monoclinic Ni3Sn2Bi2 (Cm, no. 8) by PBEsol => lattice parameter a 12.44 Å, b-axis lattice constant 4.105 Å, unit-cell edge length c 5.375 Å, mass density 10.41 g/cm3, avg. NN distance rNN 2.619 Å, lattice angle β of the conventional cell 105.0 degrees
Ga3Al3AsP5 (P1) by PBE => lattice parameter a 5.545 Å, b-axis lattice constant 6.786 Å, unit-cell edge length c 7.839 Å, mass density 3.378 g/cm3, avg. NN distance rNN 2.389 Å, shortest Al nearest-neighbour distance 2.380 Å
cubic sodium thioantimonate, +1% uniaxial strain along [111] by PBEsol => lattice parameter a 7.105 Å, mass density 2.954 g/cm3, avg. NN distance rNN 2.561 Å, shortest Na nearest-neighbour distance 2.903 Å, maximum first-shell Na–neighbour separation r_max 2.940 Å, mean transverse normal strain -0.427 % [experiment: unstrained Na3SbS4 (cubic, I-43m): a = 7.191 Å]
rhombohedral Cu2NiWO6 (R3, no. 146) by PBEsol => lattice parameter a 5.048 Å, unit-cell edge length c 13.80 Å, mass density 7.618 g/cm3, avg. NN distance rNN 1.934 Å
orthorhombic Mn2SnS4 (Cmmm, no. 65), -1.2% biaxial strain in the (001) plane by PBEsol => lattice parameter a 7.053 Å, b-axis lattice constant 10.09 Å, unit-cell edge length c 3.631 Å, mass density 4.589 g/cm3, avg. NN distance rNN 2.526 Å, shortest S nearest-neighbour distance 2.522 Å [experiment: Mn2SnS4 (Cmmm): a = 7.407, b = 10.475, c = 3.667 Å (single crystal, single-crystal and powder X-ray diffraction, on the paper's own axes); unstrained Mn2SnS4 (tetragonal): density = 4.15 g/cm³ (calculated from X-ray cell)]
ZrSi4CGe4 (R3m), at 3 GPa by LDA => lattice parameter a 3.424 Å, unit-cell edge length c 52.66 Å, mass density 4.716 g/cm3, avg. NN distance rNN 2.229 Å, average distance from the Zr site to its 4 nearest neighbors 2.766 Å
chalcopyrite silver indium telluride by r2SCAN => lattice parameter a 6.515 Å, unit-cell edge length c 12.84 Å, mass density 5.826 g/cm3, avg. NN distance rNN 2.800 Å, d_min(Ag–any atom) 2.794 Å [experiment: a = 6.42, c = 12.59 Å (chalcopyrite, 298 K), density = 6.12 g/cm³ (chalcopyrite, X-ray)]
Ag5PS4Cl2 (Amm2), +3% uniaxial strain along [001] by PBEsol => lattice parameter a 7.226 Å, b-axis lattice constant 10.99 Å, unit-cell edge length c 6.251 Å, mass density 5.145 g/cm3, avg. NN distance rNN 2.319 Å, shortest Ag nearest-neighbour distance 2.455 Å [experiment: Ag5PS4Cl2 (Amm2): a = 7.44, b = 11.17, c = 6.3 Å (single crystal, 296 K, single-crystal X-ray diffraction, on the paper's own axes)]
monoclinic ScTaO4 (scandium tantalate) (Pc, no. 7), at 3 GPa by PBEsol => lattice parameter a 4.974 Å, b-axis lattice constant 5.069 Å, unit-cell edge length c 5.090 Å, mass density 7.595 g/cm3, avg. NN distance rNN 1.995 Å, shortest Sc nearest-neighbour distance 2.049 Å
tetragonal Eu2SnO4 (P42/ncm, no. 138) by PBE+U => lattice parameter a 5.890 Å, unit-cell edge length c 12.45 Å
trigonal CoNiGe (P3m1, no. 156) by PBEsol => lattice parameter a 3.954 Å, unit-cell edge length c 4.981 Å, mass density 9.371 g/cm3, avg. NN distance rNN 2.355 Å
trigonal GaAl7N8 (P3m1, no. 156) by PBE => lattice parameter a 3.139 Å, unit-cell edge length c 20.19 Å, mass density 3.571 g/cm3, avg. NN distance rNN 1.909 Å, shortest Ga nearest-neighbour distance 1.936 Å, maximum first-shell Ga–neighbour separation r_max 1.990 Å